Fe2TcIn (Cmcm, orthorhombic) by r²SCAN → density 8.55 g/cm³, energy above competing phases 50 meV/atom, cohesive energy 4.48 eV/atom, states at Fermi level 0.57 per eV per atom
strontium sulfate (SrSO4) (I41/a, tetragonal) by HSE06 → volume 12.9 Å³/atom; vs observed: SrSO4 (Pnma): volume = 12.83 Å³/atom (diffraction)
CaMgSe2 (R-3m, rhombohedral), (10-14) facet by r²SCAN → ionization energy 5.17 eV
Fr3SbTe3 (R3m, rhombohedral) by r2SCAN+D4 → density 5.66 g/cm³
CsTlTe (P21/m, monoclinic) by r²SCAN → density 5.74 g/cm³, energy above competing phases 19 meV/atom, cohesive energy 2.52 eV/atom
Sr2Ca4Zn2As2Se5 (R-3m, rhombohedral) by G0W0 with spin-orbit coupling → calculated band gap 1.60 eV
BiP9 (P21/m, monoclinic) by r²SCAN → net moment 0.00 μB/atom
Ba3V6O17(O2) (P1, triclinic) by r2SCAN0 → calculated band gap 4.50 eV